Task: estimate the HSE06 result for Ir1 Ti1 in P4/mmm.
Answer: volume per atom 15 A^3/atom
In experiments on Ir1 Ti1 (P4/mmm), the volume is 14.74 Å³/atom (diffraction).

Q: What does PBEsol give for RbIrS2 in P63/mmc?
A: The volume per atom is 20 A^3/atom.

Task: estimate the PET-OMAD-S (machine-learned potential) result for Ta1 V4 Zr1 in I2_12_12_1.
Answer: volume per atom 15 A^3/atom

Task: estimate the PBEsol result for Ag2 Cd1 S1 Se3 Sn1 in Amm2.
Answer: volume per atom 26 A^3/atom

Q: What does PBEsol give for Ba1 Li2 Sb2 Sr1 in P-3m1?
A: The volume per atom is 29 A^3/atom.

Q: What does r²SCAN give for Hg3 S7 Se1 Zn5 in P3m1?
A: The volume per atom is 22 A^3/atom.

Q: What does LDA give for Cu2SnSTe2 in P3m1?
A: The volume per atom is 20 A^3/atom.

Task: estimate the PBEsol result for Al1 C4 Cs2 Ga1 O12 in P-1.
Answer: volume per atom 13 A^3/atom

Q: What does PET-OMat-S (machine-learned potential) give for TaNbCo4 in P-3m1?
A: The volume per atom is 13 A^3/atom.

Task: estimate the PET-OMAD-S+D3(BJ) (machine-learned potential) result for Cl2 P1 in P-1.
Answer: volume per atom 24 A^3/atom

Q: What does HSEsol give for Au1 Pd1 V2 in P4/mmm?
A: The volume per atom is 14 A^3/atom.

Q: What does MACE-MPA-0 (machine-learned potential) give for RbYbSe2 in R-3m (-0.5% biaxial strain in the (0001) plane) (remark: doubtful: it relaxed to a cell whose proportions differ from the given one's by over 8%)?
A: The volume per atom is 33 A^3/atom.

Task: estimate the r²SCAN result for Nb2 Ti3 V4 in P-3m1 (under biaxial strain of +1% in the (0001) plane).
Answer: volume per atom 16 A^3/atom

Task: estimate the rVV10 result for C4N5O3 in P-1 (at 4.5 GPa).
Answer: volume per atom 10 A^3/atom

Q: What does PET-OMat-S (machine-learned potential) give for Mo1 N2 Nb1 Zr1 in R3m?
A: The volume per atom is 13 A^3/atom.

Q: What does SevenNet-l3i5+D3(BJ) (machine-learned potential) give for K3TeO3F3 in R3 (-1.5% biaxial strain in the (0001) plane)?
A: The volume per atom is 17 A^3/atom.